Hf₂Pd₃Ag (P4mm, tetragonal), +1% uniaxial strain along [001] by r²SCAN (remark: without LO-TO splitting) -> highest Γ-point phonon frequency 182 cm-1
alpha-tantalum hemicarbide (P-3m1, trigonal), +0.8% biaxial strain in the (11-20) plane by r2SCAN+SOC -> volume per atom 13.9 Å^3/atom; vs experiment: unstrained Ta2C (P-3m1): volume = 13.77 Å³/atom (293 K, diffraction)
NaAlSiO4 (I-4) by revTPSS -> theoretical lowest direct band-gap energy E_dir 5.124 eV
MgCd₂ZnTe₄ (R3m, rhombohedral) by r²SCAN -> theoretical lowest direct band-gap energy E_dir 1.393 eV
HgPb₂Sn₂Te₅ (Imm2, orthorhombic) by PBEsol -> volume per atom 31.1 Å^3/atom
HfMoCN (P-6, hexagonal) by PBEsol -> formation energy per atom -0.58 eV atom⁻¹
TiRuIrAl (F-43m) by r²SCAN -> Γ-point frequency of the computational cell's topmost phonon branch 375.9 cm-1
Pd₂AuCu₃ (P4/mmm, tetragonal) by r²SCAN -> theoretical density 12.21 g/cm^3, mean NN distance 2.594 Å, lattice parameter a 3.046 Å, unit-cell edge length c 8.804 Å, avg. NN distance at the Au site (14 neighbors) 2.805 Å
CaLaMg₄ (Imm2, orthorhombic), on the lattice of CaLaIn4 by PET-OMat-S (machine-learned potential) -> lowest q = 0 optical phonon frequency ν_opt (minus sign if imaginary) 49.70 cm-1
Hf₄N (Pm-3m, cubic), -2.25% uniaxial strain along [001] by revTPSS -> volume per atom 17.6 Å^3/atom
Mg₃Zn₄O₇ (R3m, rhombohedral) by PBEsol -> theoretical band-gap energy 1.20 eV
CdIn2SiAs2P2 (Fmm2) by optB88-vdW (remark: doubtful: it includes the strain energy of another functional's geometry) -> formation energy per atom -0.17 eV atom⁻¹